DFT results

Compound, Symmetry, Functional, Remark, Result, experiment
MnSiO3, "P21/c, No. 14", HSE06+D3, D3 may have made this false; near a switch in D3, G (polycrystalline average) 52.3 GPa; isotropic modulus of elasticity E 133 GPa; polycrystalline Poisson's ratio ν 0.274; elastic stiffness coefficient c11 220 GPa; elastic stiffness coefficient c12 98.2 GPa; elastic stiffness coefficient c13 87.8 GPa, -
face-centered cubic Pb, -, r²SCAN+D3, -, G (polycrystalline average) 11.7 GPa; isotropic modulus of elasticity E 32.4 GPa; polycrystalline Poisson's ratio ν 0.386; elastic stiffness coefficient c11 54.7 GPa; elastic stiffness coefficient c12 43.5 GPa; elastic stiffness coefficient c13 43.5 GPa, "shear modulus 5.59 GPa (293 K, typical value), Young's modulus 16 GPa (thin rod), Poisson's ratio 0.44 (fcc), C11 49.53 GPa (single crystal, 300 K), C12 42 GPa (single crystal, 298 K)"
TbB4, "P4/mbm, No. 127", revTPSS, -, G (polycrystalline average) 155 GPa; isotropic modulus of elasticity E 364 GPa; polycrystalline Poisson's ratio ν 0.176; elastic stiffness coefficient c11 463 GPa; elastic stiffness coefficient c12 80.5 GPa; elastic stiffness coefficient c13 36.9 GPa, -
B2 TmZn, -, vdW-DF3-opt2, -, G (polycrystalline average) 34.8 GPa; isotropic modulus of elasticity E 89.5 GPa; polycrystalline Poisson's ratio ν 0.287; elastic stiffness coefficient c11 98.5 GPa; elastic stiffness coefficient c12 55.9 GPa; elastic stiffness coefficient c13 55.9 GPa, "shear modulus 38.1 GPa (single crystal, 300 K, Hill average of measured single-crystal elastic constants), Young's modulus 97 GPa (single crystal, 300 K, Hill average of measured single-crystal elastic constants), Poisson's ratio 0.27 (single crystal, 300 K, Hill average of measured single-crystal elastic constants), C11 103 GPa (300 K), C12 55.23 GPa (300 K)"
cubic MnV2O4, -, DFT (r2SCAN), -, G (polycrystalline average) 47.8 GPa; isotropic modulus of elasticity E 131 GPa; polycrystalline Poisson's ratio ν 0.376; elastic stiffness coefficient c12 157 GPa; elastic stiffness coefficient c13 157 GPa; elastic stiffness coefficient c44 66.8 GPa, -
wolframite InTaO4, -, MS2, -, G (polycrystalline average) 72.6 GPa; isotropic modulus of elasticity E 192 GPa; polycrystalline Poisson's ratio ν 0.326; elastic stiffness coefficient c11 264 GPa; elastic stiffness coefficient c12 154 GPa; elastic stiffness coefficient c13 152 GPa, -
cubic perovskite TlMnCl3, Pm-3m, BEEF-vdW, -, G (polycrystalline average) 14.6 GPa; isotropic modulus of elasticity E 37.5 GPa; polycrystalline Poisson's ratio ν 0.284; elastic stiffness coefficient c11 47.9 GPa; elastic stiffness coefficient c12 19.3 GPa; elastic stiffness coefficient c13 19.3 GPa, -
AlB2-type ZrB2, -, optB88-vdW, -, G (polycrystalline average) 223 GPa; isotropic modulus of elasticity E 509 GPa; polycrystalline Poisson's ratio ν 0.141; elastic stiffness coefficient c11 547 GPa; elastic stiffness coefficient c12 61.1 GPa; elastic stiffness coefficient c13 124 GPa, "shear modulus 231.7 GPa (single crystal, 300 K, rectangular parallelepiped resonance), Young's modulus 450 GPa (ceramic), Poisson's ratio 0.144 (298 K), C11 567.8 GPa (single crystal, 300 K), C12 56.9 GPa (single crystal, 300 K), C13 120.5 GPa (single crystal, 300 K)"